When USb (Fm-3m) is measured, the ordered moment is 2.85 μB (for U). Calculations on uranium monoantimonide (Fm-3m) with r²SCAN yield a N(E) within ~0.4 eV of EF of 1.108 states/eV per atom, a spin polarisation in the vicinity of the Fermi level of 84.72 % and a maximum local spin moment of 2.691 μ_B.

With vdW-DF2, we obtain for Au substituting for Pt in FePtPdCu (I-4m2) (1 in 8) a N(E) within ~0.4 eV of EF of 0.657 states/eV per atom, a spin polarisation in the vicinity of the Fermi level of -54.65 %, a net spin magnetization integrated over the cell of 29.43 μ_B and a maximum local spin moment of 3.024 μ_B.

With SG4, we obtain for neutral yttrium on the copper site in YNiCu (Pmma) (24-atom cell) a N(E) within ~0.4 eV of EF of 0.699 states/eV per atom.

With r²SCAN, we obtain for cadmium replacing gallium (site 1 of 3) in Y2AuZn3Ga4 (C222) (1 in 12) a N(E) within ~0.4 eV of EF of 0.306 states/eV per atom.

Calculations on a neutral missing zinc atom in Nb3Zn (Pm-3n) (32-atom cell) with PBEsol yield a N(E) within ~0.4 eV of EF of 1.251 states/eV per atom.

Calculations on neutral tungsten on the tellurium site (site 1 of 3) in NbW3S5Te3 (P3m1) (36-atom cell) with MS1 yield a N(E) within ~0.4 eV of EF of 0.397 states/eV per atom.

Calculations on ZrTi2Ni9 (C2/m) with PBEsol yield a N(E) within ~0.4 eV of EF of 0.324 states/eV per atom.

Calculations on nickel replacing manganese in manganese aluminum (P4/mmm) (12.5% Ni) with PBEsol yield a N(E) within ~0.4 eV of EF of 0.617 states/eV per atom, a spin polarisation in the vicinity of the Fermi level of -37.33 %, a net spin magnetization integrated over the cell of 15.02 μ_B and a maximum local spin moment of 2.422 μ_B.

Calculations on ruthenium replacing platinum in Pt2B (P63/mmc) (1 in 16) with BLYP yield a N(E) within ~0.4 eV of EF of 0.506 states/eV per atom.

Calculations on neutral selenium on the platinum site (site 1 of 4) in TiPt4S3Se7 (P3m1) (45-atom cell) with rev-vdW-DF2 (remark: doubtful: the average over energy may be far from the value at the Fermi level itself, and can even change the other way) yield a N(E) within ~0.4 eV of EF of 0.238 states/eV per atom.

Calculations on Ga substituting for Si (9-fold site) in ScRuSi (P-62m) (1 in 9) with r2SCAN+SOC yield a N(E) within ~0.4 eV of EF of 0.249 states/eV per atom.

Calculations on Os5Ru4As6 (R3) with r²SCAN yield a N(E) within ~0.4 eV of EF of 0.678 states/eV per atom and an alloy formation enthalpy from the P-3m1 parent compounds Ru3As2 and Os3As2 of 1.653 meV per atom.